At the r²SCAN level, monoclinic Sr4Ga2SiGeN2 (Pm) (remark: doubtful: the gap is so narrow that the bands may be inverted) shows a hole mass (harmonic mean over directions) of 0.218 m_e.
According to SOGGA, the (100) surface of Ni3Fe (P4/nmm) (3.7 Å film) has a theoretical band gap of 0.00 eV.
At the SevenNet-0 (machine-learned potential) level, monoclinic Gd2O3 (C2/m) shows a volume of 14.5 Å³ per atom. Experiment gives Gd2O3 (Ia-3) a volume of 15.70 Å³/atom (diffraction).
According to r²SCAN, the (110) facet of tetragonal HfTa4C5 (I4/mmm) (d_slab = 8.9 Å) has a work function of 3.37 eV.
According to MACE-MPA-0 (machine-learned potential), the (100) facet of tetragonal La4InTe3 (I4/mmm) (d_slab = 16.0 Å) has a surface energy of 0.46 J/m².
According to GGA-PBEsol, a neutral missing copper atom (v_{Cu}) (site 2 of 3) in monoclinic Ca2YCu9 (C2/m) (supercell size: 36 atoms) has a density of states within about 0.4 eV of the Fermi level of 0.527 states/eV per atom.
According to r²SCAN, a (111) film of Pt (about 9 Å thick, with Co for the outermost Pt) has a magnetic moment of 1.17 μB per atom.
According to LDA, a (010) film of Ti2Al (about 9 Å thick) has a work function of 4.47 eV.
At the r2SCAN+SOC level, the (010) surface of ZrPdGe (P21/m) (3.9 Å film) (remark: doubtful: it includes the strain energy of another functional's geometry) shows a surface energy of 1.85 J/m².
At the EV93 level, the (001) facet of orthorhombic PdNi2B (Cmcm) (d_slab = 13.3 Å) shows a density of states within about 0.2 eV of the Fermi level of 0.643 states/eV per atom.
According to SevenNet-0 (machine-learned potential), a neutral F vacancy in Tl2TiFCl4 (P4/mmm) (32-atom cell, from the pure elements) has a formation energy of 5.33 eV.
According to r²SCAN, the (100) facet of tetragonal SrNiSi3 (I4mm) (d_slab = 8.3 Å) has a work function of 3.75 eV.